compound  symmetry  case  experimental value  theory  remark  result
GaCl2Br  C2/m  at 6 GPa  -  PET-OMAD-S+D3(BJ) (machine-learned potential)  -  minimum optical phonon frequency ω_min at the Γ point (imaginary modes negative) -42.48 cm⁻¹
InAl3P2Sb2  Cm  +2.25% shear strain between [010] and [001]  -  SevenNet-0 (machine-learned potential)  without LO-TO splitting  highest phonon wavenumber at q = 0 (without LO–TO splitting) 366 cm⁻¹
CoPt3  Pm-3m  +3% biaxial strain in the (001) plane  unstrained CoPt3 (Pm-3m): volume = 14.06 Å³/atom (diffraction)  r2SCAN  -  mean atomic volume 14.9 Å3/atom
K2InBiCl6  R3  +2.25% shear strain between [11-20] and [0001]  -  r2SCAN  -  calculated band gap 2.65 eV
LiVF6  Fm-3m  -  -  PBEsol  -  calculated smallest direct gap 3.113 eV
BaSrZn  F-43m  -  -  AM05  -  near-Fermi-level density of states (DOS, window half-width ≈ 0.2 eV) 1.446 states/eV per atom; mean carrier speed at the Fermi energy 2.913 10⁵ m/s
CsPbCO3F  P-6m2  +1.5% biaxial strain in the (0001) plane, other dimensions held  -  PET-OMat-S (machine-learned potential)  -  strain energy per atom 2.544 meV atom⁻¹; mean in-plane stress σ∥ (positive = tensile) 1.391 GPa
Ba2MgCdAu4Zn2  C222  -  -  PBEsol  -  mass per unit volume 9.477 g/cm³; average nearest-neighbour interatomic distance 2.834 Å; cell parameter a 6.191 Å; length of lattice vector b 12.22 Å; cell length c 6.160 Å; avg. distance from Mg to its 4 NNs 2.677 Å